DFT results

Compound, Space group, Case, Theory, Remark, Result, expt.
monoclinic Mn4Ti2O9F2, #12, -, r²SCAN, -, maximum local spin moment 3.830 μB, -
TaNb2C3, Immm, -1% biaxial strain in the (001) plane, PET-OMAD-S (machine-learned potential), -, strain energy 3.527 meV/atom; ⟨σ∥⟩ (tension positive) -5.229 GPa, -
Hf2Zr2CN3, R3m, +2% uniaxial strain along [0001], PBEsol, -, mean atomic volume 11.9 A^3/atom, -
cubic gallium scandium nitride (GaSc3N4), #215, -, HSE06, -, theoretical VBM–CBM gap 3.23 eV, -
BrF3, Cmc21, "+1% biaxial strain in the (001) plane, other dimensions held", vdW-DF-C09, doubtful: it relaxed to a cell whose proportions differ from the given one's by over 8%, direction-averaged hole mass mh (harmonic mean) 1.683 mₑ; strain energy 0.372 meV/atom; ⟨σ∥⟩ (tension positive) 0.372 GPa, -
orthorhombic tungsten ruthenium oxide (WRuO4), #65, -, PBEsol, doubtful: it includes the strain energy of another functional's geometry, E_form -1.58 eV atom⁻¹, -
cubic magnesium cadmium oxide (Mg3CdO4), #221, (110) plane strained biaxially by +1%, WC, -, theoretical minimum direct band gap 2.720 eV, -
rhombohedral mercury gold aluminum oxide (HgAuAlO4), #160, -, SevenNet-l3i5 (machine-learned potential), without LO-TO splitting, highest-frequency Γ mode without LO–TO splitting 645 cm⁻¹, -
Pt3Cd, Pm-3m, -, PBE, doubtful, Fermi-surface average of vF 3.843 10⁵ m/s, -
monoclinic hafnium molybdenum nitride (HfMo2N3), #12, (010) plane strained biaxially by +0.8%, PBEsol, -, D(E) averaged from about 0.4 eV below to about 0.4 eV above EF 0.352 states/eV per atom; strain energy 2.910 meV/atom; ⟨σ∥⟩ (tension positive) 5.363 GPa, -
tetragonal K3HI2, #123, -, r2SCAN+D3(BJ), -, electron effective mass m* 0.78 mₑ, -
orthorhombic titanium hafnium oxide (TiHfO4), #51, -, PBE, -, D_calc 2.930 g/cm³; mean nearest-neighbor separation 1.859 Å; lattice parameter a 6.133 Å; b-axis lattice constant 6.165 Å; length of lattice vector c 8.704 Å; mean Hf-site bond distance (CN = 4) 1.944 Å, TiHfO4 (Pbcn): density = 7.21 g/cm³
tetragonal perovskite BaTiO3, -, -, PBE, -, theoretical VBM–CBM gap 1.71 eV, "band gap = 3.1 eV (powder, diffuse reflectance)"
orthorhombic barium lead zirconium oxide (BaPbZr2O6), #25, (100) plane strained biaxially by +1.5%, PBEsol, -, mean atomic volume 14.8 A^3/atom, -
β-FeB, Pnma, -, PBEsol, doubtful, D(E) averaged from about 0.2 eV below to about 0.2 eV above EF 0.785 states/eV per atom, -
SrAlSiH, P3m1, -, r²SCAN, -, E_form -0.53 eV atom⁻¹, -